formula; symmetry; method; remark; result; observed
Co4RhGa8; P4/mmm; r2SCAN meta-GGA; -; "maximum atomic magnetic moment μ_max 1.12 Bohr magnetons; μ_0M_s 0.00 T; magnitude of the spin polarization at the Fermi level 0.00 %; E(lowest non-FM order) − E(FM) -20 meV per magnetic atom"; -
La6Fe2Ga; Immm; r2SCAN meta-GGA; -; "maximum atomic magnetic moment μ_max 2.61 Bohr magnetons; μ_0M_s 0.01 T; magnitude of the spin polarization at the Fermi level 6 %; E(lowest non-FM order) − E(FM) -63 meV per magnetic atom"; -
YNbCo; P4/mmm; r2SCAN meta-GGA; -; "maximum atomic magnetic moment μ_max 1.56 Bohr magnetons; μ_0M_s 0.00 T; magnitude of the spin polarization at the Fermi level 0.00 %; E(lowest non-FM order) − E(FM) -6 meV per magnetic atom"; -
Li5Ba4B30; P4/m; r2SCAN meta-GGA; the magnetic order is undecided; "maximum atomic magnetic moment μ_max 0.06 Bohr magnetons; μ_0M_s 0.03 T; magnitude of the spin polarization at the Fermi level 2 %"; -
CrIr2O7; P2_1/c; r²SCAN+rVV10; the magnetic order is undecided; "maximum atomic magnetic moment μ_max 1.97 Bohr magnetons; μ_0M_s 0.20 T; magnitude of the spin polarization at the Fermi level 14 %; E(lowest non-FM order) − E(FM) 2 meV per magnetic atom"; -
LiV2C21S4; P1; r2SCAN meta-GGA; the magnetic order is undecided; "maximum atomic magnetic moment μ_max 1.35 Bohr magnetons; μ_0M_s 0.11 T; magnitude of the spin polarization at the Fermi level 71 %"; -
Zn2FeScO5; Pbam; r²SCAN+U; -; "maximum atomic magnetic moment μ_max 3.84 Bohr magnetons; μ_0M_s 0.00 T; E(lowest non-FM order) − E(FM) -149 meV per magnetic atom"; -
BiNi2TiO6; Pnma; r²SCAN+U+rVV10; -; "maximum atomic magnetic moment μ_max 1.64 Bohr magnetons; μ_0M_s 0.00 T; E(lowest non-FM order) − E(FM) -1 meV per magnetic atom"; -
Cu2Sb-type MnAlGe; P4/nmm; r2SCAN meta-GGA; -; "maximum atomic magnetic moment μ_max 2.57 Bohr magnetons; μ_0M_s 0.63 T; magnitude of the spin polarization at the Fermi level 45 %; E(lowest non-FM order) − E(FM) 24.4 meV per magnetic atom"; ordered moment = 1.4 μB (powder, for Mn, neutron diffraction), saturation magnetisation = 0.36 T
MgV2Se4; C2/m; HSE06+D3; the magnetic order is undecided; "maximum atomic magnetic moment μ_max 1.85 Bohr magnetons; μ_0M_s 0.34 T; E(lowest non-FM order) − E(FM) 1 meV per magnetic atom"; -
C14 Laves phase NbFe2; -; r²SCAN+rVV10; -; "maximum atomic magnetic moment μ_max 2.58 Bohr magnetons; μ_0M_s 1.26 T; magnitude of the spin polarization at the Fermi level 44 %; E(lowest non-FM order) − E(FM) 24 meV per magnetic atom"; -
LaVP2; Cmm2; r²SCAN+rVV10; the magnetic order is undecided; "maximum atomic magnetic moment μ_max 1.06 Bohr magnetons; μ_0M_s 0.00 T; magnitude of the spin polarization at the Fermi level 0.00 %; E(lowest non-FM order) − E(FM) -2 meV per magnetic atom"; -
Sc4MoN4; P4/nmm; r2SCAN meta-GGA; the magnetic order is undecided; "maximum atomic magnetic moment μ_max 0.17 Bohr magnetons; μ_0M_s 0.00 T; magnitude of the spin polarization at the Fermi level 0.00 %; E(lowest non-FM order) − E(FM) -2 meV per magnetic atom"; -
Nb3CrMn2C; Fd-3m; r2SCAN meta-GGA; the magnetic order is undecided; "maximum atomic magnetic moment μ_max 3.09 Bohr magnetons; μ_0M_s 0.00 T; magnitude of the spin polarization at the Fermi level 0.00 %"; -
Fe4Rh3Pd; P4/mmm; r2SCAN meta-GGA; the magnetic order is undecided; "maximum atomic magnetic moment μ_max 3.43 Bohr magnetons; μ_0M_s 1.80 T; magnitude of the spin polarization at the Fermi level 82 %; E(lowest non-FM order) − E(FM) 0.0 meV per magnetic atom"; -
VMn3C; Pm-3m; r2SCAN meta-GGA; -; "maximum atomic magnetic moment μ_max 2.82 Bohr magnetons; μ_0M_s 1.17 T; magnitude of the spin polarization at the Fermi level 14 %"; -
V2OCl4; Pmmn; r²SCAN+U+rVV10; -; "maximum atomic magnetic moment μ_max 1.43 Bohr magnetons; μ_0M_s 0.00 T; E(lowest non-FM order) − E(FM) -6 meV per magnetic atom"; -
Ga2ReN3; Cmc2_1; r2SCAN meta-GGA; -; "maximum atomic magnetic moment μ_max 0.56 Bohr magnetons; μ_0M_s 0.00 T; E(lowest non-FM order) − E(FM) -54 meV per magnetic atom"; -
distorted trirutile CrTa2O6; -; r²SCAN+U; -; "maximum atomic magnetic moment μ_max 3.07 Bohr magnetons; μ_0M_s 0.00 T; E(lowest non-FM order) − E(FM) -3 meV per magnetic atom"; -
Lu2Fe9B; P6/mmm; r2SCAN meta-GGA; -; "maximum atomic magnetic moment μ_max 2.70 Bohr magnetons; μ_0M_s 1.44 T; magnitude of the spin polarization at the Fermi level 40 %; E(lowest non-FM order) − E(FM) 14.4 meV per magnetic atom"; -
SrMn2AlAsO3; I4mm; r2SCAN meta-GGA; -; "maximum atomic magnetic moment μ_max 3.84 Bohr magnetons; μ_0M_s 0.00 T; E(lowest non-FM order) − E(FM) -247.2 meV per magnetic atom"; -
FeAlGe2; P-3m1; r2SCAN meta-GGA; -; "maximum atomic magnetic moment μ_max 2.54 Bohr magnetons; magnitude of the spin polarization at the Fermi level 26 %"; -
La2CuTiO6; P2/c; HSE06 hybrid DFT; -; "maximum atomic magnetic moment μ_max 0.66 Bohr magnetons; μ_0M_s 0.00 T; E(lowest non-FM order) − E(FM) -178 meV per magnetic atom"; -
MgMnScO4; Cm; r²SCAN+U; the magnetic order is undecided; "maximum atomic magnetic moment μ_max 3.25 Bohr magnetons; μ_0M_s 0.20 T; E(lowest non-FM order) − E(FM) -65 meV per magnetic atom"; -